Computed values

compound; symmetry; case; theory; remark; result; experimental value
GeSi; No. 187; under uniaxial strain of +2% in the [11-20] direction; DFT-PBEsol; -; lowest zone-centre optic mode frequency (negative when imaginary) 63.99 cm-1; -
HfSb2SrTe2; No. 99; -; HSEsol; -; calculated band-gap energy 0.0 eV; -
diamond (C); -; -; PBEsol+D3; -; average electron effective mass 0.39 m₀; electron mass 0.386 m_e (diamond, single crystal, conductivity, time-resolved cyclotron resonance)
F3FeNa; No. 63; -; DFT-PBEsol; -; "near-Fermi-level density of states (DOS, window half-width ≈ 0.2 eV) 0.710 states/eV per atom; DOS spin polarization near EF -100 %; maximum local spin moment 3.393 μ_B"; F3FeNa (Pnma): ordered moment 4.242 μB (for Fe, powder neutron diffraction)
Hf3S8Zr; -; free-standing 2D crystal, using the ZrPb3S8 cell parameters; DFT-PBE; -; ionization energy 6.6 eV; -
Sn2Pt3Se10; P-3m1; -; vdW-DF-C09; doubtful: it includes the strain energy of another functional's geometry; E_f -0.3 eV per atom; -
GeSSe; -; free-standing 2D crystal; DFT-PBE; doubtful; ionization energy 6.0 eV; -
AlGaP2; No. 156; -; PBEsol+D3(BJ); -; V/N 20 Å³ per atom; -
P2Zn3; No. 206; at p = 5 GPa; DFT-PBEsol; -; calculated band-gap energy 0.1 eV; P2Zn3 (P42/nmc) at ambient pressure: band gap 1.5 eV
NbO4Y; No. 88; using the YVO4 cell parameters; DFT-HSE06; -; calculated direct band gap 5.804 eV; unstrained NbO4Y (monoclinic fergusonite, C2/c): band gap 4.56 eV (powder, 300 K, diffuse reflectance)
Al2Te3; P-3m1; -; PBEsol+D3(BJ); -; calculated band-gap energy 0.0 eV; Al2Te3 (hexagonal, P63mc): band gap 2.3 eV
FeNaO2; No. 166; under uniaxial strain of +1.6% in the [0001] direction; CHGNet 0.3.0 (machine-learned potential); -; V/N 11 Å³ per atom; unstrained FeNaO2 (Pna21): volume 13.60 Å³/atom (diffraction)